Calculated properties

compound & symmetry & case & theory & remark & result & lab value \\
\hline
GeSiC2 & P-6m2 & -0.5% uniaxial strain along [11-20] & r2SCAN+rVV10 & - & volume 15.1 Å³/atom & - \\
trigonal Se & P3121 & at 4 GPa & MS-PBEl & - & theoretical smallest direct gap 0.604 eV & Se (P3221) at ambient pressure: smallest direct gap = 1.95 eV (at an unstated temperature) \\
potassium scandium sulfide (KScS₂) & P3̄m1 & - & BEEF-vdW & without LO-TO splitting & highest zone-center phonon frequency 324 cm-1 & - \\
Zr-Pt-Al compound ZrPtAl & P6̄2m & - & DFT-PBEsol & - & theoretical band gap 0.00 eV & - \\
CdGa₂SiO₆ & P3̄m1 & - & rVV10 & - & volume 11.7 Å³/atom & - \\
GaAlBSb₃ & Cm & - & DFT-r2SCAN & - & density of states within about 0.4 eV of the Fermi level 0.045 states/eV per atom; highest zone-centre vibration of the computed cell 541.3 cm⁻¹ & - \\
cobalt palladium germanide (CoPdGe₄) & R3̄m & -1% biaxial strain in the (0001) plane & PET-OMat-S (machine-learned potential) & without LO-TO splitting & highest zone-center phonon frequency 240 cm-1 & - \\
Sc6In4GaSn & I4/mmm & - & PET-MAD-S 1.6 (machine-learned potential) & - & bulk modulus 60 GPa & - \\
Ba4AsTe2I & I4/mmm & on the lattice of Ba4SbTe2I & DFT-r2SCAN & doubtful & static dielectric constant 18.3 & - \\
lanthanum cobalt phosphide (LaCoP) & I4₁md & +1.6% biaxial strain in the (001) plane, other dimensions held & DFT-r2SCAN & without LO-TO splitting & highest zone-center phonon frequency 296 cm-1 & - \\
AgGeSeS₂ & C2/m & +1.5% biaxial strain in the (001) plane & HSE06+D3(BJ) & - & theoretical band gap 0.00 eV & - \\
RbNbO₃ (rubidium niobate) & P4mm & - & DFT-r2SCAN & - & theoretical smallest direct gap 3.106 eV & - \\
Co₂SbAsS₂ & P2₁ & - & DFT-PBEsol & without LO-TO splitting & highest zone-center phonon frequency 387 cm-1 & - \\
V-Mn-Ir-Ni compound VMnIrNi & Pmmm & +2% uniaxial strain along [100] & optB88-vdW & doubtful & net magnetic moment 0.45 μB/atom & - \\
cesium silver titanium telluride (Cs₂Ag₂TiTe₄) & C222 & - & MACE-MPA-0 (machine-learned potential) & - & formation energy -0.76 eV/atom & - \\
Mg-Pd-Cu compound MgPd₂Cu & Fm3̄m & - & DFT-r2SCAN & - & formation energy -0.48 eV/atom & - \\